Calculated properties

Calculations on Ge2NbN2 (space group P6_3/mmc) with DFT (r2SCAN) yield a calculated band gap of 0.00 eV.

Calculations on ZrCe2O6 (space group C2/c) with DFT (r2SCAN) yield a bulk modulus B_0 of 138 GPa.

With PBEsol, harmonic, we obtain for monoclinic TaLaO4 a softest optical mode frequency at q = 0 in GGA-PBEsol (negative if unstable) of 37 cm⁻¹, a highest Γ-point phonon frequency without LO-TO splitting (PBEsol) of 851 cm⁻¹, a lowest cell-doubling zone-boundary phonon frequency from PBEsol (imaginary frequencies given as negative) of 29 cm⁻¹, a most negative imaginary-mode wavenumber calculated with the PBEsol functional (0 if none) of 0 cm⁻¹, a maximum lattice vibrational frequency at the PBEsol level of 852 cm⁻¹ and a mean vibrational frequency calculated with the PBEsol functional of 329 cm⁻¹. Measurements on TaLaO4 (P21/c) find a highest zone-centre phonon of 832 cm⁻¹ (polycrystal, 97.5% dense, infrared reflectivity fit).

Calculations on Ba3Na4K2O6 (space group P-3m1) with hybrid DFT (HSE06) yield a calculated smallest direct gap of 4.11 eV.

With DFT (r2SCAN), we obtain for Zr3O (space group P6_3/mcm) a G of 36 GPa and a tensile modulus of 99 GPa.

With r2SCAN+rVV10, we obtain for RbHgF3 (space group Pnma) a crystal density of 6.35 g/cm3, an energy above the convex hull of competing phases of -16 meV atom⁻¹ and an E_coh of 3.05 eV per atom.

With DFT (r2SCAN), we obtain for AgPd20IrGe8Te6 (space group Cm) an E_f of -0.40 eV per atom.

Calculations on Ca7Rb2 (space group P-3m1) with r2SCAN+rVV10 yield a sliding barrier ΔE_slide of 0.09 meV Å⁻² and a sliding barrier ΔE_slide (larger value if there are two inequivalent gaps) of 0.09 meV Å⁻².

Calculations on Ti3CuS6 (space group R3m) with DFT (r2SCAN) (remark: the magnetic order is undecided) yield a net magnetization of 0.09 μ_B/atom.

Calculations on SrLiAs (space group P6_3/mmc) (elements: metals) with r2SCAN+rVV10 yield a lowest antisite pair formation energy of 1.77 eV.

With DFT (r2SCAN), we obtain for Ba2Si (space group P-62m) a bulk modulus B_0 of 25 GPa.

Calculations on the (312) surface of Rh4Co3Ge (space group I4/mmm) with DFT (r2SCAN) yield a γ_surf of 1.99 J/m².